Simulation summary

Task: estimate the r2SCAN+rVV10 result for BaSc2O2 (I4/mmm).
Answer: width of the photon-energy range with indefinite permittivity 0.00 eV, CIELAB chroma C*ab 13, CIE 1976 lightness (L*) 62, CIE a* 7, CIELAB b* 11 and minimum plasma frequency over polarization directions 1.70 eV

Task: estimate the a learned potential, quasi-harmonic to first order, on a structure that the potential relaxed and DFT didn't result for niobium monoxide (NbO) (Pm-3m).
Answer: direction-averaged linear CTE at 300 K (MLIP) 4.8 ×10⁻⁶ K⁻¹, average coefficient of linear thermal expansion between 300 and 1000 K from a machine-learned interatomic potential 5.8 ×10⁻⁶ K⁻¹, mean Grüneisen constant at 300 K using a machine-learned force field 1.42, (∂P/∂T)_V at 300 K from a machine-learned interatomic potential 3.75 MPa/K, axial thermal expansivity along a at T = 300 K using a machine-learned force field 4.8 ×10⁻⁶ K⁻¹ and MLIP-predicted axial thermal expansion coefficient αb at 300 K 4.8 ×10⁻⁶ K⁻¹
Experimentally, NbO (Pm-3m) has a linear thermal expansion coefficient of 4.8 10⁻⁶/K (295 to 1123 K, quoted in a table).